First-principles data

Formula; Symmetry; Case; Theory; Remark; Calculated band gap [eV]; measured
hafnium tin oxide HfSn3O8; P-4m2; at the lattice parameters of HfZr3O8; GW (G₀W₀@PBE); -; 2.54; -
indium telluride InTe; P-6m2; -; DFT-LDA; doubtful: the gap is so narrow that the bands may be crossed or inverted; 0.04; InTe (tetragonal TlSe-type, I4/mcm): band gap 0.4 eV (77 K, scanning tunnelling spectroscopy)
HfO2; P42/nmc; +2% uniaxial strain along [001]; GW (G₀W₀@PBE); -; 6.11; unstrained HfO2 (monoclinic, P21/c): band gap 5.7 eV
rhenium nitride Re2N; P63/mmc; -; rVV10; -; 0.00; -
tungsten rhenium sulfide WReS4; P-6m2; pressure: 1 GPa; HSE; -; 0.00; -
LiHNb2O6; R3; pressure: 1.5 GPa; PBE0@PBE; -; 5.58; -
MgZnSi2N4; Pc; pressure: 20 GPa; DFT-LDA; -; 4.44; -
6H-SiC; P63mc; -; HSE06@PBE; -; 2.93; band gap 3.02 eV (6-layer polytype, an indirect gap, less the exciton's binding energy, at 4.2 K, by photoluminescence)
aluminum indium oxide AlInO3; R3c; pressure: 5 GPa; GLLB-SC; -; 4.50; -
Sn2GeSiO8; Cmmm; [001] axis strained uniaxially by +2.4%; GW (G₀W₀@PBE); -; 2.97; -
NbWCN; Pmm2; ε_biax = -3% in the (010) plane; r²SCAN; -; 0.00; -
ordered Mg0.25Zn0.75O; P-43m; [001] axis strained uniaxially by +3%; HSE; -; 2.88; Mg0.25Zn0.75O (alloy, P63mc): band gap 3.83 eV (film, optical absorption)